Calculated properties

| compound | symmetry | system | observed | method | computed Eg [eV] |
|---|---|---|---|---|---|
| Sc-Cu-Zn compound Sc3Cu2Zn | P4/mmm | - | - | LAK | 0.0 |
| InGaAl2P2Sb2 | P2 | +1.2% biaxial strain in the (001) plane | - | HSE06 | 0.9 |
| InB2N3 | P3m1 | - | - | SCAN0 | 2.0 |
| orthorhombic BaSi2 | Pnma | -1% uniaxial strain along [010] | unstrained BaSi2 (orthorhombic, BaSi2 type, Pnma): band gap = 1.3 eV (300 K, indirect; one of two listed values) | HSE06 | 1.4 |
| BaRuNiAs2 (barium ruthenium nickel arsenide) | I-4m2 | - | - | r2SCAN | 0.0 |
| TiCuB (titanium copper boride) | Cmcm | -1.5% biaxial strain in the (001) plane | - | HSE06 | 0.0 |
| LuGa2N3 (lutetium gallium nitride) | Imm2 | - | - | DD-PBE0 | 2.9 |
| Ir-Rh-Al compound IrRhAl2 | Cmme | - | - | HSE12+SOC | 0.0 |
| WAlO4 (tungsten aluminum oxide) | Cmmm | - | - | HISS | 0.0 |
| KCdSbCl6 | P312 | -3% biaxial strain in the (0001) plane, other dimensions held | - | HSE06 | 4.3 |
| Pb2SSe | C2/m | - | PbS0.5Se0.5 (alloy, Fm-3m): band gap = 0.33 eV (300 K) | r2SCAN | 0.7 |
| Ga2Al3P2Sb3 | R3m | - | - | PBEsol0 | 1.7 |